According to MEAM (force field), MnFe₂Co (C2/m) (uniaxial [100] strain of -3.6%) has a volume of 12 Å³/atom.

At the PET-OMAD-S (machine-learned potential) level, BaSrTi₂O₆ (BST50) (P4/mmm) (uniaxial [100] strain of +2.4%) shows an energy relative to the unstrained cell of 5.907 meV/atom and a uniaxial stress, positive in tension of 6.423 GPa.

Measurements on unstrained CaMg2Bi2 (P-3m1) find a volume of 29.57 Å³/atom (173 K, diffraction). At the DFT (r2SCAN) level, CaMg₂Bi₂ (P-3m1) ((0001)-plane biaxial strain: -0.5%) shows a volume of 30 Å³/atom.

In the lab, Cd0.4Zn0.6O (alloy, wurtzite, P63mc) shows an optical gap of 2.95 eV (direct, electrodeposited polycrystalline film, optical transmission). At the LAK level, Cd₂Zn₃O₅ (R3m) shows a calculated smallest direct gap of 0.544 eV.

According to DFT (PBE), Ir₂N (P6₃/mmc) has a density of states within about 0.2 eV of the Fermi level of 0.934 states/eV per atom.

Measurements on Sn (beta (white tin), I41/amd) find a Poisson's ratio of 0.33. At the DFT (PBE) level, bct tin (I4/mmm) shows an elastic constant C13 of 43.60 GPa, an elastic constant C33 of 74.43 GPa, an elastic constant C44 of 10.08 GPa and a Poisson's ratio (Hill average) of 0.386.

According to SevenNet-l3i5 (machine-learned potential), MgCdS₂ (P3m1) (at a pressure of 8 GPa) has a volume of 22 Å³/atom.

At the MACE-MPA-0+D3(BJ) (machine-learned potential) level, AgBiPI (R3m) shows a lowest optical phonon at the zone centre (negative if imaginary) of 40.03 cm⁻¹.

In the lab, ScN (rock-salt, Fm-3m) shows a smallest direct gap of 2.1 eV. At the PBE0 level, zinc-blende scandium nitride shows a calculated smallest direct gap of 4.378 eV.

At the DFT (PBE) level, Fe3CoNi8 (P2/m) (+2.25% uniaxial strain along [001], other dimensions held) shows a density of states within about 0.4 eV of the Fermi level of 0.836 states/eV per atom, a spin polarisation near the Fermi level of -56.93 %, a largest spin moment on one atom of 2.923 μB, an energy relative to the unstrained cell of 5.415 meV/atom and a uniaxial stress, positive in tension of 6.647 GPa.

At the DFT (PBE) level, GaBSb₂ (P-4m2) (at a pressure of 4 GPa) shows a volume of 22 Å³/atom.

In experiments on unstrained GaP (F-43m), the volume is 20.24 Å³/atom (diffraction). At the DFT (PBEsol) level, wurtzite gallium phosphide (uniaxial [11-20] strain of +0.8%) shows a volume of 20 Å³/atom.

At the vdW-DF-cx level, Mg₄PbSi (R3m) (using the In₄PbSi cell parameters) shows a density of states within about 0.2 eV of the Fermi level of 0.476 states/eV per atom.

According to mBJ, Ag₂H₂OSe (Pm) has an electron effective mass of 0.29 m_e.

According to PBE+D4, AgHF₂ (silver bifluoride) (R-3m) has a volume of 14 Å³/atom.

According to PBE+U, Li₂NiTa₂O₇ (Cmcm) has a lattice constant a of 18.25 Å, a lattice constant b of 5.299 Å and a lattice constant c of 5.637 Å.